Calculated properties

Co2V2O7 [C2/m] / MACE-MPA-0 (machine-learned potential) (remark: without LO-TO splitting) / highest-frequency Γ mode without LO–TO splitting: 853 cm-1
monoclinic AuCu₃Pd [Cm, monoclinic] / PET-OMAD-S (machine-learned potential) / VRH shear modulus G: 41.77 GPa / Hill Young's modulus E_H: 115.4 GPa / highest Γ-point phonon frequency of the simulation cell: 213.0 cm-1 / ΔH_mix relative to PdCu₄ (I4/m) and PdAu₄ (I4/m): -15.25 meV per atom / Poisson's ratio (Hill): 0.382 / polycrystalline P-wave velocity: 4.191 km/s
monoclinic MoNb₆ [C2/m, monoclinic] / r²SCAN / shortest interatomic distance: 2.780 Å
MnP-type IrSi [Pnma], (110) surface, 7.0 Å film / LDA / electron work function: 4.93 eV; vs experiment: IrSi (Pnma): work function 5.08 eV (photoemission in UHV)